Calculations on Co2Ag3Al3 (space group P4/mmm) with r2SCAN (remark: doubtful) yield a lowest ω_opt(Γ) (< 0 if imaginary) of 68.93 1/cm.
Calculations on La₁₂NiAuIn₄ (space group P-62m) with PET-OMat-S (machine-learned potential) yield a bulk modulus B of 36 GPa.
Calculations on WO₂ (space group Fm-3m) with RPA@r²SCAN yield a structural energy difference relative to the R3m form of 395.3 meV atom⁻¹.
Calculations on HfTiNi₂Si₂ (space group R3m) (-1.5% biaxial strain in the (0001) plane, other dimensions held) with DD-r²SCANH yield a computed minimum direct energy gap of 1.446 eV.
Calculations on LaAu2Li2 (space group I4/mmm) (+1.6% biaxial strain in the (001) plane, other dimensions held) with PBEsol+D3(BJ) yield a N(E) within ~0.2 eV of EF of 0.463 states/eV per atom, a ΔE vs. the undeformed cell of 4.259 meV atom⁻¹ and an average of the two in-plane principal stresses (tension taken as positive) of 2.229 GPa.
With HSE06, we obtain for GeS₂ (space group I-42d) (+2% biaxial strain in the (100) plane) a computed band gap of 3.8 eV. In the lab, unstrained GeS2 (amorphous, glass) shows an optical gap of 3.2 eV (approximate).
With r²SCAN+D3(BJ), we obtain for Sb₂Te₃ (space group R-3m) (on the lattice of Pt2Te3) (remark: doubtful) a N(E) within ~0.2 eV of EF of 0.360 states/eV per atom.
With PBEsol, we obtain for Hf₅Ga₃ (space group P6₃/mcm) (+1.6% biaxial strain in the (0001) plane) an average volume per atom of 20 A^3/atom. Experimentally, unstrained Hf5Ga3 (P63/mcm) has a volume of 19.48 Å³/atom (diffraction).
Calculations on Ru₄CoIr₇ (space group C2) (-3.6% uniaxial strain along [010], other dimensions held) with r²SCAN+rVV10+SOC yield a computed band gap of 0.0 eV.
With rVV10, we obtain for C₁₁H₇AuIN (space group P-1) (at 2 GPa) (remark: doubtful: the cell isn't fully relaxed) a lowest ω_opt(Γ) (< 0 if imaginary) of 27.28 1/cm.
Calculations on MoW6Al (space group R-3m) with HSE06 yield a bulk modulus B of 293 GPa.
With rSCAN, we obtain for SrTlO₆I (space group P312) a computed band gap of 2.2 eV.
With r2SCAN, we obtain for Hf₃Ga₃Al₂ (space group Pmmm) (on the lattice of Ti3Ga3Al2) a N(E) within ~0.2 eV of EF of 0.373 states/eV per atom, a G_Hill of 104.3 GPa, a Young's modulus (Voigt–Reuss–Hill average) of 263.1 GPa, a ν (Hill average) of 0.261, a longitudinal wave velocity of the polycrystalline aggregate of 5.503 km s⁻¹ and a polycrystalline transverse sound velocity of 3.130 km s⁻¹.
With PET-OMat-S (machine-learned potential), we obtain for Hf₄MgGaN₂ (space group P-6m2) an average volume per atom of 16 A^3/atom.
Calculations on Cd2Zn2SeTe3 (space group Amm2) with evGW0@r²SCAN yield a computed band gap of 1.2 eV.
With LDA, we obtain for BiInSb₂Te₆ (space group C2) (C2 order with 58% unlike pairs) (remark: doubtful: it includes the strain energy of another functional's geometry) a configurational energy relative to the ordered Imm2 structure containing 67% unlike pairs of 0.559 meV atom⁻¹.
With HSE06, we obtain for stannite Cu2ZnSiS4 (space group I-42m) a computed band gap of 2.6 eV. Experiment gives Cu2ZnSiS4 (wurtz-stannite, Pmn21) a band gap of 2.99 eV (indirect, E perpendicular to c, extrapolated to 0 K).
With r²SCAN+rVV10, we obtain for V₂WMo₂ (space group R-3m) a N(E) within ~0.2 eV of EF of 0.549 states/eV per atom.
Calculations on YSc₂In₂N₅ (space group R3m) (+1.5% uniaxial strain along [0001]) with r2SCAN yield an average volume per atom of 13 A^3/atom.
With MACE-MPA-0 (machine-learned potential), we obtain for MnFe₄Pt₃Ni₄ (space group Pmmm) a bulk modulus B of 186 GPa.
With AM05, we obtain for MgPd₂Ag (space group P4/mmm) a bulk modulus B of 129 GPa.
Calculations on MnAl₂Ge (space group Cmcm) with PET-OMat-S (machine-learned potential) yield a lowest ω_opt(Γ) (< 0 if imaginary) of 77.67 1/cm.
Calculations on Ag₃Al₅ (space group Cm) (-2% biaxial strain in the (001) plane) with PBEsol yield an average volume per atom of 16 A^3/atom.
Calculations on Ti₆AgAu (space group Pm-3) with SG4 yield a N(E) within ~0.2 eV of EF of 1.066 states/eV per atom.
With PBEsol, we obtain for In₂AlP₃ (space group Cmcm) a N(E) within ~0.4 eV of EF of 0.434 states/eV per atom.
With WC, we obtain for Sr₂MgTe₃ (space group P-3m1) a θD^el of 224.1 K.
With r2SCAN, we obtain for LiHg₂TlTe₄ (space group Fmm2) a computed band gap of 0.5 eV.
Calculations on N (space group P-1) with rev-vdW-DF2 (remark: doubtful) yield an average volume per atom of 21 A^3/atom.
With r2SCAN, we obtain for CoV₃Ge₂ (space group P3m1) (remark: doubtful) a net magnetic moment μ of 0.5 μB/atom.
Calculations on BaMg₂P₂O₈ (space group P-3) with HSE06 yield an average volume per atom of 15 A^3/atom.
Calculations on Fe₃Co₃PdNi₅ (space group Pmm2) with PBEsol+DMFT yield a maximum PM-phase persistent d-shell moment of 2.515 μ_B and a largest instantaneous d-shell magnetic moment of 2.740 μ_B.
With r2SCAN, we obtain for ZrHf₄Co (space group P4/mmm) (-2.4% uniaxial strain along [001]) (remark: doubtful) a ΔE vs. the undeformed cell of 2.483 meV atom⁻¹.